DFT results

- BAl3P3As (Pmm2, orthorhombic): GFN1-xTB (tight binding) (remark: without LO-TO splitting) ω_max(Γ) 581 cm-1
- TaPt (R-3m, rhombohedral): GGA-PBEsol (remark: without LO-TO splitting) ω_max(Γ) 151 cm-1
- β-Sn3N4: GGA-PBEsol bulk modulus K 114 GPa [expt.: Sn3N4 (Fd-3m): bulk modulus = 158 GPa (powder, high-pressure X-ray diffraction in argon)]
- RbGaAsH (P3m1, trigonal): evGW@r2SCAN calculated band gap Eg 2.3 eV